First-principles data

Q: What does HSE06 give for AgCsSe (space group I4/m, no. 87)?
A: The calculated smallest direct band-gap energy E_g,dir is 2.52 eV, the ρ is 3.84 g/cm3 and the decomposition energy (negative if stable) is -35 meV/atom.

Q: What does r2SCAN give for bismuth (space group P-3m1, no. 164)?
A: The mean atomic volume is 40.2 A^3/atom.
In experiments on Bi (R-3m), the volume is 34.99 Å³/atom (4 K, diffraction).

Q: What does r2SCAN+rVV10 give for AgF4Mn (space group P2_1/c, no. 14)?
A: The formation enthalpy is -2.33 eV per atom.

Q: What does r2SCAN give for HfIr2Sn2Ti (space group P-6, no. 174)?
A: The ρ is 12.85 g/cm3, the E_coh is 5.99 eV per atom and the density of states at the Fermi energy is 0.37 per eV per atom.

Task: estimate the r2SCAN result for BeOsSi (space group Pnma, no. 62).
Answer: formation enthalpy -0.47 eV per atom

Task: estimate the r2SCAN result for Cl3Mg2MnN (space group P3m1, no. 156).
Answer: formation enthalpy -1.52 eV per atom

Task: estimate the r2SCAN+D3 result for Mg(HSO4)2·H2O (space group P2/c, no. 13).
Answer: magnetic moment 0.00 μ_B/atom

Task: estimate the r2SCAN result for Fe11Co3Ir2 (space group P4/mmm).
Answer: largest site-resolved magnetic moment 3.03 μ_B, volume magnetization μ_0M 2.30 T, magnitude of the spin polarisation P at the Fermi energy 31 % and magnetic energy difference ΔE = E_other − E_FM (lowest-energy other order) 101 meV per magnetic atom